When Nb3Cr2N5 (space group C2/m) (biaxial ε∥ = +3.6%, (100) plane) is calculated with DFT (r2SCAN), the DOS near EF (about ±0.2 eV) is 0.480 states/eV per atom, the spin polarization near EF is 20.30 % and the highest spin magnetic moment among all atomic sites is 2.509 μ_B.

We ran DFT (LDA) on a two-dimensional structure of GeBi2STe3 (remark: doubtful) and found that its ionization energy is 5.5 eV.

We ran PET-OMat-S (machine-learned potential) on ordered Hf0.25Ti0.75Si2 (space group Amm2) (remark: without LO-TO splitting) and found that its top zone-centre optical mode is 449 cm^-1.

We ran rev-vdW-DF2 on WReTe4 (space group P-6m2) and found that its average volume per atom is 26 Å3/atom.

When Cu2BiSb (space group P-6m2) is calculated with PET-OMAD-S (machine-learned potential), the K0 is 80 GPa.

We ran DFT (r2SCAN) on Cs2PbZnBr6 (space group P4/mmm) and found that its electron effective mass is 0.36 m0.

When CuAu-ordered InGaSb2 (space group P-4m2) (+1.8% shear strain between [110] and [001]) is calculated with CHGNet 0.3.0 (machine-learned potential), the lowest zone-center optical phonon frequency (negative if imaginary) is 32.08 cm^-1.

When Sc2InGaO6 (space group R3) (-2% uniaxial strain along [0001]) is calculated with revPBE, the harmonic mean of the directional hole effective masses is 1.496 m0.

When ordered Hf0.5Zr0.5O2 (space group C2/m) (biaxially strained by +1% in the (010) plane, cell otherwise fixed) is calculated with DFT-PBE, the average nearest-neighbor distance is 2.217 Å, the distance from hafnium to the closest atom in its first coordination shell is 2.215 Å and the longest Hf–neighbour distance in the first coordination sphere is 2.230 Å.

We ran DFT-PBEsol on TaNbO5 (space group P2_1/m) and found that its electron effective mass is 0.59 m0.

We ran DFT (r2SCAN) on ZrNbRu2Si2 (space group Pm) (biaxial ε∥ = +2%, (010) plane) and found that its unit-cell parameter a is 6.680 Å, its b is 3.659 Å, its lattice parameter c is 11.40 Å, its density is 7.907 g/cm^3, its average nearest-neighbor distance is 2.546 Å and its distance from silicon to the closest atom in its first coordination shell is 2.393 Å.

When rock-salt CaSe is calculated with PBE+SOC, the average volume per atom is 27 Å3/atom.

When Pb2SnTiO6 (space group P4mm) is calculated with DFT (r2SCAN), the electron effective mass is 0.51 m0.

We ran DFT-PBEsol on RbFeF4 (space group P4/mmm) (biaxial ε∥ = +1%, (001) plane) and found that its average volume per atom is 16 Å3/atom. Experiment gives unstrained RbFeF4 (Pbcm) a volume of 15.30 Å³/atom (diffraction).

When SrCaHf2O6 (space group P4/mmm) is calculated with HSE06@PBE, the theoretical lowest direct band-gap energy E_dir is 5.893 eV.

We ran DFT (r2SCAN) on a sheet of NiCrS2Br2 and found that its theoretical band gap is 0.0 eV.

We ran HSE06@PBE on Sr2PbMgNb2O9 (space group P-3m1) (at 5 GPa) and found that its theoretical band gap is 4.7 eV.

We ran DFT-PBEsol on InN and found that its density is 6.946 g/cm^3, its average nearest-neighbor distance is 2.153 Å, its unit-cell parameter a is 3.531 Å, its lattice parameter c is 5.703 Å and its mean bond length between the In site and its 4 nearest neighbours is 2.155 Å. In experiments on InN (P63mc), the density is 6.88 g/cm³ (hexagonal, 298 K) and a = 3.54, c = 5.71 Å (wurtzite).

When AuGaAsCl (space group I2_12_12_1) is calculated with PBE+D3(BJ), the average volume per atom is 26 Å3/atom.

We ran DFT (r2SCAN) on TiMoGe2 (space group P-6m2) and found that its DOS near EF (about ±0.2 eV) is 0.562 states/eV per atom and its Fermi-surface average of vF is 3.840 10⁵ m/s.

We ran HSE06@PBE on CdSSe4 (space group Pmn2_1) and found that its theoretical lowest direct band-gap energy E_dir is 1.325 eV.

When B2 LiMg (at 6 GPa) is calculated with DFT (r2SCAN), the theoretical band gap is 0.0 eV.

We ran MACE-MPA-0+D3(BJ) (machine-learned potential) on SiTeO4 (space group Cmmm) and found that its average volume per atom is 11 Å3/atom.

We ran SevenNet-0 (machine-learned potential) on SnSi3C2Ge2 (space group Pm) and found that its formation energy per atom is 0.3 eV/atom.